DFT results

Formula & Symmetry & Case & Theory & Remark & Result & experiment \\
\hline
γ-alane & - & (010) surface, t_film = 7.4 Å & DFT (PBE) & - & electron affinity 4.01 eV & - \\
InGa5N6 & P31m & - & HSE06@PBE & - & computed band gap 2.60 eV & - \\
Cd4ZnS3Se2 & Imm2 & (100) surface, t_film = 4.1 Å & DFT (PBEsol) & - & electron affinity 3.80 eV & - \\
VSe2 & P-3m1 & sheet, 1 layer & optB88-vdW & - & work function 5.23 eV & VSe2 (P-3m1): work function = 5 eV (film, 1 layer, 300 K, synchrotron photoemission) \\
NbSiC2 & R3m & - & DFT (PBE) & - & volume 12.4 Å³ per atom & - \\
NaPtInPb & F-43m & (110) surface, 9.7 Å film & DFT (PBEsol) & - & mean distance to the nearest neighbour 2.851 Å; distance between the film's outermost nuclei 9.502 Å; shortest distance between two atoms 2.695 Å & - \\
TaNbAsP & Imm2 & (100) surface, t_film = 8.4 Å & revPBE & - & density of states within about 0.2 eV of the Fermi level 0.613 states/eV per atom & - \\
BaPbZrNbO6 & I4/mmm & - & RPBE & doubtful: it includes the strain energy of another functional's geometry & energy of mixing from BaPbNb2O6 and BaPbZr2O6 in the P4/mmm structure 16.00 meV/atom & - \\
hcp palladium & - & - & DFT (PBE) & - & volume 15.4 Å³ per atom & Pd (Fm-3m): volume = 14.71 Å³/atom (diffraction) \\
ordered Cd0.5Zn0.5Te & P3m1 & (11-20) surface, t_film = 6.8 Å & DFT (PBE) & - & electron affinity 3.59 eV & - \\
GeBiSbTe4 & R3m & - & rVV10 & - & lattice constant a 4.392 Å; lattice constant c 42.01 Å; density 6.488 g/cm³; mean distance to the nearest neighbour 3.058 Å; mean spacing of the layers 14.00 Å & - \\
NbS2 (niobium disulfide) & P63/mmc & - & DFT (PBE) & - & density of states within about 0.2 eV of the Fermi level 0.843 states/eV per atom & - \\
In2GaAlO6 & R-3 & (11-20) surface, t_film = 10.5 Å & DFT (PBE) & - & ionization energy 6.67 eV & - \\
ScIn5Y2N8 & Pm & - & DFT-LDA & doubtful: it includes the strain energy of another functional's geometry & energy of mixing from Sc3YN4 and In3YN4 in the P21/m structure 18.36 meV/atom & - \\
GeSiN2O & P21 & (001) surface, t_film = 9.7 Å & RPBE & - & electron affinity 3.74 eV & - \\
CsNaH2O2 & Pm & neutral Na monovacancy, supercell size: 48 atoms, reference: pure elements & MS2 & doubtful: it includes the strain energy of another functional's geometry & formation energy 3.12 eV & - \\